C6H6NO6PZn (P21/m): theory against experiment

Volume
- calculated, r2SCAN+rVV10: 10.08 Å³/atom
- experiment: 10.35 Å³/atom (293 K, diffraction)